Computed values

formula & space group & system & method & result & experimental value \\
\hline
Heusler InMnNi$_{2}$ & - & - & PBE & DOS within ~0.2 eV of E$_{F}$ 0.691 states/eV per atom; average v$_{F}$ 4.628 10⁵ m/s; spin polarisation in the vicinity of the Fermi level -34.58 %; highest spin moment of any atom 3.465 μ_B & ordered moment = 3.7 μB (for Mn, 15 K, XMCD) \\
Pd & - & - & PBE & DOS within ~0.2 eV of E$_{F}$ 2.248 states/eV per atom; average v$_{F}$ 2.745 10⁵ m/s; Voigt–Reuss–Hill shear modulus 42.33 GPa; Hill Young's modulus E$_{H}$ 117.2 GPa; elastic stiffness coefficient c$_{11}$ 199.0 GPa; elastic stiffness coefficient c$_{12}$ 153.2 GPa & shear modulus = 48 GPa (polycrystal, 298 K), Young's modulus = 117 GPa (fcc), C11 = 226.2 GPa (280 K), C12 = 176.1 GPa (0 K, adiabatic) \\
ScGeGaTe$_{4}$ & - & two-dimensional (2D) nanosheet, in the unit cell of ScGeSbTe$_{4}$ & PBEsol & DOS within ~0.2 eV of E$_{F}$ 0.414 states/eV per atom & - \\
tetragonal Al$_{2}$Th$_{3}$ & P4/mbm, no. 127 & (001) plane strained biaxially by +1.5% & r2SCAN & DOS within ~0.2 eV of E$_{F}$ 1.109 states/eV per atom; energy relative to the unstrained structure 4.243 meV atom⁻¹; avg. in-plane stress (+ = tension) 1.699 GPa & - \\
Hf2NbCN2 & Imm2 & - & LAK & DOS within ~0.2 eV of E$_{F}$ 0.286 states/eV per atom & - \\
NbSTe$_3$W & - & sheet & WC & DOS within ~0.2 eV of E$_{F}$ 0.737 states/eV per atom & - \\
rocksalt ZrN & - & +3% strain along [111], no Poisson relaxation & rSCAN & DOS within ~0.2 eV of E$_{F}$ 0.324 states/eV per atom; average v$_{F}$ 10.22 10⁵ m/s & - \\
SnPtTe4 & P2/m & +1.2% uniaxial strain along [010] & PBEsol & DOS within ~0.2 eV of E$_{F}$ 0.378 states/eV per atom; energy relative to the unstrained structure 0.874 meV atom⁻¹; uniaxial stress σ (positive in tension) 0.909 GPa & - \\